Simulation summary

[GGA-PBE] PtSi [No. 221], in the unit cell of CoSi: mean distance to the nearest neighbour = 2.413 Å, mean distance from the Pt site to its 8 nearest neighbours = 2.413 Å
[GGA-PBEsol] MgZn4CdTe6 [No. 5]: energy of formation = -0.5 eV/atom
[GGA-PBE] V6AlSb [No. 200]: density of states within about 0.2 eV of the Fermi level = 1.526 states/eV per atom
[GFN1-xTB (tight binding)] alpha-Sn [No. 227], uniaxially strained by -1.6% along [001]: volume = 34 Å³/atom; vs experiment: unstrained Sn (Fd-3m): volume 34.19 Å³/atom (diffraction)
[PET-MAD-S 1.6 (machine-learned potential)] GaInO3 [No. 146]: volume = 12 Å³/atom; vs experiment: GaInO3 (P63/mmc): volume 11.42 Å³/atom (diffraction)
[vdW-DF] Mn2Fe2Co [No. 8] (remark: doubtful): density of states within about 0.2 eV of the Fermi level = 1.393 states/eV per atom, spin polarisation near the Fermi level = -12.32 %, largest spin moment on one atom = 1.302 μB
[GFN1-xTB (tight binding)] WSeS [No. 187], uniaxially strained by -2.25% along [11-20] (remark: doubtful): mean electron mass = 0.77 m_e
[GGA-PBEsol] HfTiNb2N4 [No. 25]: energy of formation = -1.6 eV/atom
[r²SCAN] Pb2BiVO6 [No. 123] (remark: not the ground state; doubtful: it includes the strain energy of another functional's geometry): energy of formation = -1.5 eV/atom
[PET-OMAD-S (machine-learned potential)] ordered Ga2Se1.5Te1.5 [No. 5]: energy of formation = -0.4 eV/atom
[GGA-PBE] Ba2TiPbO6 [No. 123], 5 GPa: change in volume = -3.562 %
[LDA] Sn2HfGeAs4 [No. 8]: volume = 27 Å³/atom
[r²SCAN] rock-salt MgS [No. 225]: density = 2.673 g/cm³, mean distance to the nearest neighbour = 2.597 Å, lattice constant a = 5.193 Å, mean distance from the S site to its 6 nearest neighbours = 2.597 Å; vs experiment: density 2.68 g/cm³ (pycnometry), a = 5.203 Å (powder, X-ray diffraction)
[LDA] Nb2SSeTe2 [No. 156] (remark: doubtful: it includes the strain energy of another functional's geometry): energy of formation = -0.8 eV/atom
[GGA-PBEsol] CoNiCu2 [No. 25] (remark: doubtful: it includes the strain energy of another functional's geometry): energy of formation = 0.1 eV/atom
[LDA] AuVC2O6 [No. 148]: density of states within about 0.2 eV of the Fermi level = 0.520 states/eV per atom, spin polarisation near the Fermi level = 100 %
[GGA-PBEsol] YSc4In3N8 [No. 6], ε_biax = -2% in the (001) plane: volume = 12 Å³/atom
[GGA-PBE] HfNi3Si2Ge2 [No. 6], 3 GPa: volume = 15 Å³/atom
[r²SCAN+rVV10] ScGeSbTe4 [R3m], -2% biaxial strain in the (0001) plane: lattice constant a = 4.088 Å, lattice constant c = 42.82 Å, density = 6.026 g/cm³, mean distance to the nearest neighbour = 2.875 Å, shortest distance from Sb to its first shell of neighbours = 2.927 Å, longest distance from Sb to its first shell of neighbours = 3.236 Å
[LDA] Rb2PtGe2 [No. 164]: energy of formation = 0.0 eV/atom
[AM05] PdNi2 [Immm], +1.5% uniaxial strain along [001], other dimensions held: density of states within about 0.2 eV of the Fermi level = 1.785 states/eV per atom, mean Fermi velocity = 2.212 10⁵ m/s, spin polarisation near the Fermi level = -82.58 %, largest spin moment on one atom = 0.757 μB
[GW (G₀W₀@PBE)] α-GeSe [Pnma], +1.5% uniaxial strain along [001], other dimensions held: theoretical smallest direct gap = 1.245 eV; vs experiment: unstrained GeSe (Pnma): smallest direct gap 1.15 eV (single crystal, room-temperature absorption)
[GFN1-xTB (tight binding)] Mo4S6SeTe [P3m1] (remark: doubtful: it relaxed to a cell whose proportions differ from the given one's by over 8%): elastic constant C13 = 14.24 GPa, elastic constant C33 = 97.66 GPa, elastic constant C44 = 8.62 GPa, Poisson's ratio (Hill average) = 0.285
[RPBE] HfSnO4 [No. 14] (remark: doubtful: it includes the strain energy of another functional's geometry): energy of formation = -2.3 eV/atom